Computed values

According to PBE+D3(BJ), Bi2 Se1 Te2 [R3m] has a lowest zone-centre optic mode frequency (negative when imaginary) of 42.85 cm^-1.

At the GLLB-SC level, Ga6 In2 Se5 Te3 [P3m1] (sheared by +3.6% between the [1-100] and [0001] axes) shows a theoretical minimum direct band gap of 1.057 eV.

At the PET-OMat-S (machine-learned potential) level, Sn2STe [R-3m] shows a volume of 28.7 Å3/atom.

At the PBEsol level, RbLaTiO4 [I4mm] shows a volume of 16.2 Å3/atom.

At the optB88-vdW level, Hf1 O6 Pb2 Ti1 [Pmm2] (-2% (001) biaxial strain) (remark: doubtful) shows a harmonic mean of the directional hole effective masses of 0.507 m0.

According to PBE, LaLuAl2O6 [I-42m] (+2% uniaxial strain along [110]) has a theoretical band gap of 3.92 eV.

Measurements on LiO3Cl (phase not stated) find a formation enthalpy of -88.2 kcal/mol (298 K). According to PBEsol, LiO3Cl [Pnma] has a ΔH_f of -0.79 eV per atom.

According to PBEsol, Al1 In1 Mg1 O4 [R3m] has a volume of 11.2 Å3/atom.

According to PET-OMat-S (machine-learned potential), YAl2BN4 [Pm] has a volume of 12.3 Å3/atom.

As measured, GaSe (P63mc) has a band gap of 2.3 eV (film, 3 layers, 77 K, scanning tunnelling spectroscopy). At the HSE06@PBE level, δ-GaSe (uniaxial strain ε = -0.5% along [11-20]) shows a theoretical minimum direct band gap of 1.742 eV.

Measurements on O4 Ta1 Y1 (C2/c) at ambient pressure find a band gap of 5.0 eV (transmittance). According to GW (G0W0 from PBE), O4 Ta1 Y1 [P-4m2] (external pressure of 4 GPa) has a theoretical minimum direct band gap of 4.080 eV.

According to LAK, Pd1 Pt1 Si2 [Pmc21] (uniaxial strain ε = +1.5% along [010]) has a theoretical band gap of 0.00 eV.

At the PBEsol level, Ge2 S1 Te1 [Cm] (-3% biaxial strain in (100), no Poisson relaxation) shows a theoretical band gap of 0.18 eV.

According to SCAN, Ge3 N8 Si3 [Pm] (+1.5% biaxial strain in (001), no Poisson relaxation) has a theoretical minimum direct band gap of 3.525 eV.

According to PET-OMat-S (machine-learned potential), Cs2SnBr6 [Fm-3m] has a volume of 39.8 Å3/atom.

According to RPBE+D3, In2 Sb2 Se1 Te5 [Cm] has a mean density of states in a window of roughly ±0.2 eV centred on E_F of 0.246 states/eV per atom.

At the PBEsol level, Co6 Ge6 Hf1 [P6/mmm] (uniaxial strain ε = +2% along [11-20]) shows a mean lateral strain ε_lat of -0.423 %.

According to PBE, Al1 As2 In1 [Pmn21] has a volume of 26.3 Å3/atom.

According to PBEsol+D3(BJ), B1 In1 N1 P1 [P-6m2] (external pressure of 1 GPa) has a volume of 15.6 Å3/atom.

At the PBEsol level, a sheet of MnFeTe2 (+2% uniaxial strain in its plane, at right angles to a shortest lattice vector) shows a theoretical band gap of 0.00 eV.

At the rigid-ion Morse (force field) level, Mg3Zn4O7 [R3m] shows a Voigt–Reuss–Hill shear modulus of 34.28 GPa, a VRH Young's modulus of 94.96 GPa, a second-order elastic constant C11 of 206.1 GPa, a second-order elastic constant C12 of 112.0 GPa, a second-order elastic constant C13 of 94.70 GPa and a second-order elastic constant C33 of 223.0 GPa.

According to rev-vdW-DF2, WSeTe [P-6m2] (+1% biaxial strain in the (0001) plane) has a lattice parameter a of 3.450 Å, a unit-cell edge length c of 27.10 Å, a D_calc of 9.283 g/cm³, a mean nearest-neighbor separation of 2.637 Å, a shortest Se nearest-neighbour distance of 2.569 Å and a first-shell Se bond distance (max.) of 2.577 Å.

At the PET-MAD-S 1.6+D3(BJ) (machine-learned potential) level, Bi3 Se1 Te2 [P3m1] (-1.6% (0001) biaxial strain) shows a volume of 32.8 Å3/atom.

According to PET-OMat-S (machine-learned potential), Mg1 Se1 Te1 Zn1 [Pmm2] (+1.5% (001) biaxial strain) (remark: without LO-TO splitting) has a maximum zone-center phonon frequency (no LO-TO splitting) of 264 cm^-1.

According to PBEsol, Cu1 Pd3 [Cmmm] (-0.8% (001) biaxial strain) has a mean density of states in a window of roughly ±0.2 eV centred on E_F of 1.107 states/eV per atom, an average electron speed at the Fermi level of 3.329 10⁵ m/s and a direction-averaged in-plane stress σ_ip (positive for tension) of -2.476 GPa.

At the SevenNet-l3i5 (machine-learned potential) level, La1 O8 Ta1 Ti2 [I-4m2] shows a compression modulus of 155 GPa.

According to PBE+rVV10L, O6 Ti1 V3 [R3] has a net magnetic moment μ of 0.12 Bohr magnetons per atom.

When LaAlO3 (R-3c) is measured, the band gap is 5.6 eV (single crystal, optical measurement). At the GW (G0W0 from PBE) level, cubic LaAlO3 shows a theoretical minimum direct band gap of 4.927 eV.

According to GFN1-xTB (tight binding), Mo4 S1 Se7 [P3m1] (-1% (0001) biaxial strain) (remark: doubtful) has a harmonic mean of the directional hole effective masses of 1.570 m0.

According to HSEsol, WMoS3Se [P3m1] (-3% biaxial strain in the (0001) plane) has a theoretical minimum direct band gap of 2.346 eV.

When unstrained LaSO (Cmce) is measured, the volume is 19.43 Å³/atom (diffraction). According to PET-OMAD-S (machine-learned potential), LaSO [Cmce] (-2.25% biaxial strain in the (001) plane) has a volume of 18.8 Å3/atom.

According to PET-OMat-S (machine-learned potential), Pb1 Te2 Zn1 [R-3m] (remark: without LO-TO splitting) has a maximum zone-center phonon frequency (no LO-TO splitting) of 116 cm^-1.